tetragonal Ti2NiLa4N7 (P4_2/mmc, no. 131) by r²SCAN → bulk modulus 138 GPa
orthorhombic AlGa4Ru6Cr (Immm, no. 71) by r²SCAN → bulk modulus 220 GPa
Ti4GaB6 (Cmmm) by r²SCAN → bulk modulus 218 GPa
monoclinic VFeLa2O6 (P2_1/c, no. 14) by r²SCAN+U → bulk modulus 177 GPa
monoclinic TaTiCuO5 (P2_1/c, no. 14) by r²SCAN → bulk modulus 74 GPa
FeCoPt2 (P4/mmm) by r²SCAN → bulk modulus 223 GPa
cubic Cu19Pt13 (Fm-3m, no. 225) by r²SCAN → bulk modulus 206 GPa
monoclinic TcMo3C2 (Pc, no. 7) by r²SCAN → bulk modulus 310 GPa
monoclinic AlMnB3O7 (C2/m, no. 12) by r²SCAN+U → bulk modulus 209 GPa
B2 RbBr by r²SCAN+rVV10 → bulk modulus 20 GPa [experiment: bulk modulus = 14.8 GPa (CsCl structure, high-pressure phase, equation-of-state fit extrapolated to zero pressure, high-pressure X-ray diffraction)]
trigonal Co2Fe (P-3m1, no. 164) by r²SCAN → bulk modulus 201 GPa
Co2VGe (Fm-3m) by r²SCAN → bulk modulus 222 GPa
tetragonal NbCuBa2O6 (I4_1/amd, no. 141) by r²SCAN → bulk modulus 150 GPa
monoclinic VMgO2 (C2/m, no. 12) by r²SCAN+U → bulk modulus 175 GPa
tetragonal AlMnCo2 (P4/mmm, no. 123) by r²SCAN → bulk modulus 171 GPa
monoclinic W3MgO8 (C2/m, no. 12) by r²SCAN+U → bulk modulus 214 GPa
monoclinic V3O4 (P2/c, no. 13) by r²SCAN → bulk modulus 137 GPa
monoclinic FeLiP2O7 (C2, no. 5) by r²SCAN+U → bulk modulus 56 GPa
tetragonal InMn3Cs3AsF9 (P-42_1m, no. 113) by r²SCAN → bulk modulus 65 GPa
cubic Sn12Fe4YCa3 (Pm-3n, no. 223) by r²SCAN → bulk modulus 60 GPa
rhombohedral Mn2O3 (R-3, no. 148) by r²SCAN+U → bulk modulus 176 GPa [experiment: Mn2O3 (phase not stated): bulk modulus = 169.1 GPa]
Bi3SbPo2Te4 (R-3m) by r²SCAN+rVV10 → bulk modulus 30 GPa
SrMn2Co2Al2Ge2 (P4mm) by r²SCAN → bulk modulus 75 GPa
orthorhombic Hf2CdSrO6 (Cmcm, no. 63) by r²SCAN → bulk modulus 181 GPa
HP-Bi2O3 by r²SCAN → bulk modulus 41 GPa [experiment: bulk modulus = 32.8 GPa (equation of state from high-pressure diffraction)]
monoclinic MgSi (P2_1/m, no. 11) by r²SCAN → bulk modulus 65 GPa
CrSI (Pmmn) by r²SCAN+rVV10 → bulk modulus 31 GPa
tetragonal MoW19Si4 (P4/mmm, no. 123) by r²SCAN → bulk modulus 299 GPa
hexagonal WN2 (P-6m2, no. 187) by r²SCAN → bulk modulus 376 GPa
Mn22GaB6 (F-43m) by r²SCAN → bulk modulus 111 GPa
full-Heusler AuBa2Sb by r²SCAN+rVV10 → bulk modulus 37 GPa
monoclinic Mn2Li2GeO5 (Cm, no. 8) by r²SCAN → bulk modulus 84 GPa